K4CuO2I2 in Ibam
functional: r2SCAN+rVV10
ΔEf: -1.38 eV/atom

NaMnP in P4/nmm, transition: Néel
functional: r2SCAN linear response
Néel temperature in the mean-field approximation (linear response): 1330 K
θCW (linear response): -3061 K
linear-response magnon bandwidth W: 163 meV

Ru2TiGe in Fm-3m, temperature: 900, doping: 20
functional: scattering in proportion to the density of states in r2SCAN with spin-orbit coupling
thermopower at 900 K for electron doping of 10²⁰ cm⁻³ in the DOS scattering model: 124 μV/K
thermoelectric power for 10²⁰ holes/cm³ at 900 K in the DOS scattering model: 86 μV/K

LiCoMnO4 in Imma
functional: DFT (PBE)
total magnetic moment per atom: 0.00 μB/atom

Cs2U3Si2O13 in R-3m
functional: r2SCAN+U
remark: the magnetic order is undecided
total magnetic moment per atom: 0.10 μB/atom

La2GeI2 in P-3m1
functional: rev-vdW-DF2
ΔEf: -1.30 eV/atom

K2Sn2S5 in C2/c
functional: r2SCAN+rVV10
ΔEf: -0.93 eV/atom

LaMn2Be2 in I4/mmm
functional: r2SCAN meta-GGA
ΔEf: 0.10 eV/atom

LiFeSnO4 in Cmc2_1
functional: r2SCAN+U
cell volume per atom: 11.0 Å^3/atom

CuPd2F6 in P2_1/c
functional: r2SCAN meta-GGA
total magnetic moment per atom: 0.00 μB/atom

enargite-type copper(I) tetrathiophosphate
functional: DFT (PBE)
cell volume per atom: 17.6 Å^3/atom
lab value: volume 17.52 Å³/atom (diffraction)

LiCoFe4O8 in Cm
functional: r2SCAN+U
cell volume per atom: 10.5 Å^3/atom

GdYSc4Al4 in P-4n2
functional: r2SCAN meta-GGA
calculated bandgap: 0.00 eV

V6Ge2Si in P-62m
functional: r2SCAN meta-GGA
K0: 121 GPa

CuHf2N3 in Cmcm
functional: HSE06 hybrid DFT
calculated bandgap: 0.53 eV

KCo2Sb2 in I4/mmm
functional: DFT (PBEsol)
mass per unit volume: 5.95 g/cm^3
density of states at the Fermi level: 0.50 per eV per atom

potassium vanadium trioxide in Pbcm
functional: r2SCAN meta-GGA
mass per unit volume: 2.93 g/cm^3
E_coh: 5.35 eV/atom
lab value: density 2.848 g/cm³ (orthorhombic, calculated from measured cell, X-ray density)

CaNiO3 in P-1
functional: r2SCAN+U
calculated direct gap Eg^dir: 2.03 eV

CsVF3 in R-3m
functional: r2SCAN meta-GGA
ΔEf: -3.07 eV/atom

ditantalum pentoxide in Pmmm
functional: r2SCAN meta-GGA
ΔEf: -2.75 eV/atom
lab value: Ta2O5 (β): formation enthalpy -489 kcal/mol (powder, 298.15 K, combustion bomb calorimetry)

BiOF in Cc
functional: HSE06 hybrid DFT
total magnetic moment per atom: 0.00 μB/atom

D023 zirconium trialuminide
functional: DFT (PBE)
mass per unit volume: 4.09 g/cm^3
formation energy with respect to competing phases: -84 meV per atom
E_coh: 4.61 eV/atom
density of states at the Fermi level: 0.26 per eV per atom
lab value: density 4.1 g/cm³ (tetragonal)

RbBi3O4I2 in Amm2
functional: r2SCAN meta-GGA
ΔEf: -1.30 eV/atom

NaCr2O4 in C2/m
functional: DFT (PBE)
largest atom-resolved magnetic moment: 1.96 μB
ferromagnetic stabilization energy relative to the lowest competing magnetic order: -9 meV per magnetic atom

KMgCrF6 in R3m
functional: r2SCAN+U
calculated direct gap Eg^dir: 3.83 eV

KNaTa2O6 in Fm-3m
functional: r2SCANh
calculated direct gap Eg^dir: 3.52 eV
calculated Eg^SOC: 3.38 eV
mass per unit volume: 6.96 g/cm^3
formation energy with respect to competing phases: 14 meV per atom

ordered ThTe0.5Se2.5 in Pm
functional: r2SCAN+rVV10
mass per unit volume: 6.85 g/cm^3
formation energy with respect to competing phases: 54 meV per atom
E_coh: 5.11 eV/atom

cristobalite-type boron arsenate
functional: r2SCAN meta-GGA
calculated bandgap: 5.52 eV

BaCaP2O6 in P312
functional: r2SCAN+rVV10
ΔEf: -2.95 eV/atom

Cs2Pt3S4 in Fmmm
functional: HSE06 hybrid DFT
calculated direct gap Eg^dir: 2.81 eV

Li2HgSn in Fm-3m
functional: r2SCAN meta-GGA
mass per unit volume: 7.44 g/cm^3
formation energy with respect to competing phases: 21 meV per atom
E_coh: 2.06 eV/atom
density of states at the Fermi level: 0.30 per eV per atom

Tl2Cu2SiSe4 in Ibam
functional: r2SCAN+rVV10
shear modulus: 16.5 GPa
tensile modulus: 43.4 GPa